| crystal | space group | theory | average volume per atom [A^3/atom] | measured |
|---|---|---|---|---|
| WMoS2Te2 | Cm | rev-vdW-DF2 | 22.2 | - |
| BaSrF4 | R-3m | PBE | 18.7 | - |
| Th2Ga | I4/mcm | r2SCAN | 27.7 | volume 27.75 Å³/atom (diffraction) |
| Al4As3P | P63mc | PBEsol | 22.3 | - |